Simulation summary

compound & symmetry & method & remark & result & experiment \\
\hline
tetragonal Sc$_2$TiCo$_5$Si$_2$ & P4/mbm, no. 127 & DFT (r2SCAN) & - & plasma frequency 2.67 eV; rms Fermi velocity 4.26 ×10⁵ m/s; resistivity times mean free path 31.7 ×10⁻¹⁶ Ω m²; lowest plasma frequency 2.03 eV; highest plasma frequency 3.63 eV; resistivity times mean free path along best axis 18.4 ×10⁻¹⁶ Ω m² & - \\
trigonal Ti$_2$Mn$_4$Al$_3$ & P$\bar{3}$m1, no. 164 & DFT (r2SCAN) & metallic, and in good metals electrons carry most of the heat & bulk over shear modulus 1.36; longitudinal sound speed 5.91 km/s; transverse sound speed 3.60 km/s; mean sound speed 3.98 km/s; Debye temperature 489 K; minimum lattice thermal conductivity 1.2 W/(m K) & - \\
Ba2PrUO6 & I4/m & r2SCAN+U shifted to the HSE06 gap & 4f levels left out & onset of direct absorption at 1 per μm 5.45 eV; theoretical onset above band gap 1.56 eV; onset of direct absorption at 10 per μm 5.73 eV; direct absorption at 589 nm 0.00 per μm; efficiency of an ideal solar cell 0.5 μm thick by direct absorption 0.0 % & - \\
rhombohedral Ra$_3$Sc$_4$O$_9$ & R$\bar{3}$m, no. 166 & DFT (r2SCAN) & - & formation energy -3.44 eV per atom & - \\
Nd3Tl5 & Cmcm & DFT (r2SCAN) & - & reflectance (450 nm) 55 %; reflectance (550 nm) 55 %; reflectance (633 nm) 56 %; reflectance (650 nm) 57 % & - \\
orthorhombic Fe$_3$Co$_2$Ni$_3$ & Immm, no. 71 & DFT (r2SCAN) & - & field gradient Vzz (Co) 1.01 ×10²¹ V/m²; field gradient's asymmetry (Co) 0.88; quadrupole coupling size (Co) 10.3 MHz; highest NQR line (Co) 2.02 MHz & - \\
monoclinic Cs$_2$La$_2$ZrSe$_6$ & C2/m, no. 12 & r2SCAN with spin–orbit coupling & - & valence spin splitting 0.00 meV; valence spin splitting coefficient α 0.00 eV Å; conduction spin splitting 0.00 meV; conduction spin splitting coefficient α 0.00 eV Å & - \\
ZnGa15 & P-6m2 & DFT (r2SCAN) & - & volume 18.5 Å³ per atom & - \\
Zr4Ir2N & Fd-3m & DFT (r2SCAN) & - & volume 17.1 Å³ per atom & - \\
Cu2Te2O5Cl2 & P-4 & r2SCAN+U & - & largest spin moment within a sphere 0.68 μB; best other order less best altermagnet -1.3 meV per magnetic atom & ordered moment 0.88 μB (single crystal, for Cu, 2 K, single-crystal neutron diffraction with polarimetry) \\
tetragonal La$_4$Ag$_2$N & I4/mmm, no. 139 & DFT (r2SCAN) & - & mean Bader basin volume (La) 26.3 Å³; mean Bader basin volume (Ag) 38.5 Å³; mean Bader basin volume (N) 15.0 Å³ & - \\
monoclinic Au$_7$Al$_5$ & C2/m, no. 12 & DFT (r2SCAN) & - & formation energy -0.31 eV per atom & - \\
triclinic Mg$_3$Ti$_9$O$_{20}$ & P1, no. 1 & r2SCAN+U & - & gap slope with pressure -13.5 meV/GPa; theoretical gap slope with log volume 2.36 eV; theoretical least direct gap slope with log volume 2.85 eV; log moment slope with log volume -0.08; hydrostatic bulk modulus 174 GPa & - \\
ScRhIr2B & P4/mmm & DFT (r2SCAN) & - & interband ε2 (3 eV) 24; interband ε2 (5 eV) 12 & - \\
tetragonal Y$_4$AsSe$_3$ & I4/mmm, no. 139 & DFT (r2SCAN) & - & resistivity times mean free path along worst axis 26.9 ×10⁻¹⁶ Ω m² & - \\
monoclinic AmGe$_2$VO$_7$ & C2, no. 5 & r2SCAN+U & - & effective density of valence states at 300 K 5.4e+20 per cm³; distance to the next valence band of its spin 0.23 eV; distance to the valence top of the other spin 2.38 eV & - \\
rhombohedral KLiAl$_2$Cl$_8$ & R$\bar{3}$, no. 148 & r2SCAN+rVV10 & - & mean Bader basin volume (K) 23.4 Å³; mean Bader basin volume (Li) 3.8 Å³; mean Bader basin volume (Al) 4.5 Å³; mean Bader basin volume (Cl) 32.1 Å³ & - \\
Ag5Ga2Al2 & C2/m & DFT (r2SCAN) & - & theoretical band gap 0.00 eV & - \\
hexagonal Ca$_3$NiAl$_3$Ge$_2$ & P$\bar{6}$2m, no. 189 & DFT (r2SCAN) & - & mean Bader basin volume (Ca) 13.4 Å³; mean Bader basin volume (Ni) 24.8 Å³; mean Bader basin volume (Al) 16.1 Å³; mean Bader basin volume (Ge) 32.7 Å³ & - \\
cubic Ta$_3$Co & Pm$\bar{3}$n, no. 223 & DFT (r2SCAN) & - & interband ε2 (3 eV) 16; interband ε2 (5 eV) 8.4 & - \\
monoclinic Au$_2$F & C2, no. 5 & DFT (r2SCAN) & - & nearest neighbours (Au–F) 2.16 Å & - \\
tetragonal Zr$_4$TiZn$_3$ & P4/mmm, no. 123 & DFT (r2SCAN) & - & nearest neighbours (Zr–Zn) 2.89 Å; nearest neighbours (Zr–Ti) 2.97 Å & - \\
tetragonal Nb$_2$Pd$_3$ & I4/mmm, no. 139 & DFT (r2SCAN) & - & interband ε2 (0.5 eV) 86; interband ε2 (0.75 eV) 75; interband ε2 (1 eV) 69; interband ε2 (1.25 eV) 44; interband ε2 (1.5 eV) 32; interband ε2 (2 eV) 21 & - \\
CsSrMnCl6 & C2 & r2SCAN+U+rVV10 & - & electron mass (at 2° from [101]) 5.6 m_e; electron mass (along b) 10 m_e & - \\
Ti2NbAu & P4/mmm & DFT (r2SCAN) & - & colour CIELAB (L*) 79; colour CIELAB (a*) 2; colour CIELAB (b*) 4; colour CIELAB (C*) 4 & - \\
La8As4PS3 & R-3m & r2SCAN+rVV10 & - & mean interband ε2 from 800 to 2500 nm 0.59 & - \\
tetragonal Sc$_3$RuPd$_2$ & P4/mmm, no. 123 & DFT (r2SCAN) & - & elastic constant (C11) 209 GPa; elastic constant (C12) 81.5 GPa; elastic constant (C13) 113 GPa; elastic constant (C33) 142 GPa; elastic constant (C44) 49.6 GPa; elastic constant (C66) 49.6 GPa & - \\
tetragonal Rb$_4$AgBr$_5$ & I4, no. 79 & r2SCAN+rVV10 & - & electron mass (in the ab plane) 0.41 m_e; electron mass (along c) 0.42 m_e & - \\
monoclinic C$_4$H$_6$K$_2$MoO$_{11}$ & P2$_1$, no. 4 & r2SCAN+U+rVV10 shifted to the HSE06 gap & - & refractive index at long wavelengths 1.67; electronic permittivity 2.79; refractive index at 589 nm 1.70; birefringence at long wavelengths 0.052; birefringence at 589 nm 0.057; Abbe number 36 & - \\
tetragonal SrGdCrO$_4$ & I4mm, no. 107 & r2SCAN+U & - & largest spin moment within a sphere 6.85 μB & - \\
cubic KRaLaWO$_6$ & F$\bar{4}$3m, no. 216 & r2SCAN with spin–orbit coupling & - & valence spin splitting 0.00 meV; conduction spin splitting 0.00 meV & - \\
cubic Y$_4$PtIn$_{12}$ & Im$\bar{3}$m, no. 229 & DFT (r2SCAN) & - & mean Bader basin volume (Y) 18.0 Å³; mean Bader basin volume (Pt) 25.3 Å³; mean Bader basin volume (In) 26.0 Å³ & - \\